Calculated properties

At the DFT (PBEsol) level, HfPd6Zn (space group P4/mmm) (+1.5% biaxial strain in the (001) plane, other dimensions held) (remark: without LO-TO splitting) shows a maximum zone-center phonon frequency (no LO-TO splitting) of 201 cm^-1.

According to PET-MAD-S 1.6 (machine-learned potential), IrRhZnGa (space group #216) (remark: without LO-TO splitting) has a maximum zone-center phonon frequency (no LO-TO splitting) of 218 cm^-1.

According to DFT (PBEsol), BaMgF₂ (space group #166) (remark: without LO-TO splitting) has a maximum zone-center phonon frequency (no LO-TO splitting) of 366 cm^-1.

At the HSE03 level, Ta₂CO (space group #156) (remark: without LO-TO splitting) shows a maximum zone-center phonon frequency (no LO-TO splitting) of 720 cm^-1.

According to PET-OMAD-S+D3(BJ) (machine-learned potential), Ba2AlTaO6 (space group Fm-3m) (remark: without LO-TO splitting) has a maximum zone-center phonon frequency (no LO-TO splitting) of 791 cm^-1.

According to r2SCAN meta-GGA, PtCu₃ (space group #221) (ε_[110] = +1%, uniaxial) (remark: without LO-TO splitting) has a maximum zone-center phonon frequency (no LO-TO splitting) of 233 cm^-1.

According to HSE06 hybrid DFT, Ge₂Sn₄SiC (space group #38) (ε_[100] = +0.8%, uniaxial) (remark: without LO-TO splitting) has a maximum zone-center phonon frequency (no LO-TO splitting) of 516 cm^-1.

According to PBEsol+D3, CsRbKBi (space group #216) (remark: without LO-TO splitting) has a maximum zone-center phonon frequency (no LO-TO splitting) of 95 cm^-1.

At the DFT (PBEsol) level, HgCd3Te4 (space group I-42m) (remark: without LO-TO splitting) shows a maximum zone-center phonon frequency (no LO-TO splitting) of 154 cm^-1.

At the DFT (PBEsol) level, Nb₃CoAl₃Ge₂ (space group #189) (remark: without LO-TO splitting) shows a maximum zone-center phonon frequency (no LO-TO splitting) of 381 cm^-1.

As measured, InSe (P-6m2) has a highest zone-centre phonon of 226 cm⁻¹ (Raman scattering). At the rev-vdW-DF2 level, epsilon-InSe (remark: without LO-TO splitting) shows a maximum zone-center phonon frequency (no LO-TO splitting) of 218 cm^-1.

At the r2SCAN+D3(BJ) level, BiSbAs₂ (space group #160) (ε_[1-100] = +1%, uniaxial) (remark: without LO-TO splitting) shows a maximum zone-center phonon frequency (no LO-TO splitting) of 217 cm^-1.